DFT results

formula; symmetry; system; theory; remark; result; lab value
AgFe; R-3m; -; WC; -; "density of states N(E) averaged over approximately E_F ± 0.2 eV 0.926 states/eV per atom; avg. Fermi velocity v_F 3.808 10⁵ m/s; electron spin polarization in an energy window around E_F -67.94 %; max. atomic spin moment m_s 2.896 Bohr magnetons"; -
Ge4S2SeTe; Pm; -1% biaxial strain in the (001) plane; DFT (LDA); -; computed smallest valence-to-conduction band gap at the same k-point 0.155 eV; -
Ag2InSn; Cmmm; -1% biaxial strain in the (010) plane; DFT-PBE; -; mean atomic volume 21.3 Å³/atom; -
AlIn3O6; R32; ordered, space group R3, 38% unlike pairs; DFT-PBEsol; -; mean atomic volume 11.6 Å³/atom; -
MoO12W3; Amm2; -; DFT-r2SCAN; doubtful; direction-averaged hole mass m_h (harmonic mean) 1.605 m_0; -
W4S7Se; P3m1; -2% uniaxial strain along [11-20]; HSE06@PBE; -; computed smallest valence-to-conduction band gap at the same k-point 1.974 eV; -
Al2BaHfO6; P4/mmm; -; DFT-HSE06; -; computed smallest valence-to-conduction band gap at the same k-point 4.078 eV; -
AsCdFHg; P-6m2; -; DFT (LDA); doubtful: it includes the strain energy of another functional's geometry; enthalpy of formation -0.72 eV per atom; -
CK; I4_1/acd; -; PET-OMAD-S (machine-learned potential); -; K_0 20 GPa; -
CuFeO7V2; C2; under biaxial strain of +1.6% in the (010) plane; SevenNet-l3i5 (machine-learned potential); -; mean atomic volume 12.5 Å³/atom; -
h-boron nitride; P6_3/mmc; biaxially strained by +2.4% in the (0001) plane, cell otherwise fixed; GW (G0W0 from PBEsol); -; computed band-gap energy 4.80 eV; unstrained BN (hexagonal, P63/mmc): band gap = 6.5 eV (approximate)
Cd2SSe; P3m1; ordered, space group P3m1, 50% unlike pairs; DFT-PBEsol; -; "length of lattice vector a 4.216 Å; unit-cell parameter c 13.77 Å; crystallographic density D_x 5.264 g/cm³; average distance from each atom to its closest neighbor 2.555 Å"; -
chromium ditelluride; -; sheet, -1.6% uniaxial strain along the shortest lattice vector; DFT-r2SCAN; -; WF 5.39 eV; -
orthorhombic dicalcium silicide; Pnma; -; SevenNet-0+D3(BJ) (machine-learned potential); without LO-TO splitting; maximum zone-center phonon frequency (no LO-TO splitting) 251 1/cm; -
Ge2LiN3; Cmc2_1; -; DFT-PBEsol; -; electron effective mass m* 0.30 m_0; -
GeNi4Si3; Pm; under biaxial strain of -3.6% in the (010) plane; DFT (LDA); -; density of states N(E) averaged over approximately E_F ± 0.2 eV 0.251 states/eV per atom; -
Li4Cd2CS2; P4/mmm; -; DFT (LDA); -; density of states N(E) averaged over approximately E_F ± 0.2 eV 0.287 states/eV per atom; -
PdSi2Ti; Pmn2_1; under uniaxial strain of +2% in the [100] direction; DFT-PBE; -; "longest center-to-vertex distance in the Ti coordination polyhedron 3.375 Å; mean transverse normal strain -0.833 %"; -
gallium orthophosphate; I-4; -; GLLB-SC; -; computed band-gap energy 8.15 eV; GaPO4 (P3121): band gap = 7.1 eV
ScIn2GaO6; R3; -; DFT-PBE; -; "length of lattice vector a 5.391 Å; unit-cell parameter c 14.37 Å; crystallographic density D_x 6.062 g/cm³; average distance from each atom to its closest neighbor 2.048 Å; min. O–1NN distance 1.985 Å; longest center-to-vertex distance in the O coordination polyhedron 2.299 Å"; -
GaInS3; R-3; -; PBE+D3(BJ); -; computed smallest valence-to-conduction band gap at the same k-point 0.600 eV; GaInS3 (P61): band gap = 2.73 eV (imaging spectroscopic ellipsometry)
cubic perovskite GeO3Ti; -; -; DFT-r2SCAN; -; enthalpy of formation -2.10 eV per atom; -
BaO6PbZr2; Pmm2; [001] axis strained by +3%, remaining dimensions unchanged; vdW-DF; doubtful; electron effective mass m* 0.71 m_0; -
MgO6V2Y; P2_1; -; PBE+U; -; enthalpy of formation -3.00 eV per atom; -